Crystal  Space group  System  Method  Result  measured
Sc5Si3  P63/mcm, No. 193  -  r2SCAN+rVV10  heat of formation -0.83 eV per atom  formation enthalpy -719.1 kJ/mol (solute-solvent drop calorimetry at 1473 K)
tetragonal Heusler Rh2FeSn  -  -  r2SCAN+D3  heat of formation -0.40 eV per atom  -
BiPS4  Ibca, No. 73  on the r2SCAN+rVV10 structure  HISS  calculated Eg (direct) 2.63 eV  -
LaNi12B6  Cmc21, No. 36  -  vdW-DF3-opt2  cell volume per atom 10.2 Å^3/atom  volume 10.37 Å³/atom (diffraction)
KSi2P3  C2/c, No. 15  on the r2SCAN structure  HSE06 with spin-orbit coupling  calculated Eg (direct) 1.76 eV  -
rock salt ScN  Fm-3m, No. 225  on the r2SCAN structure  RPA  cohesive energy (Ec) 6.45 eV per atom  cohesive energy 6.7 eV per atom (rock-salt)
RbFeMo2O8  P-3m1, No. 164  -  BLYP  cell length a 5.800 Å; unit-cell parameter c 8.036 Å  a = 5.69, c = 7.48 Å
rock-salt NaCl  Fm-3m  -  r2SCAN+D4  cell length a 5.589 Å  a = 5.64 Å (cubic)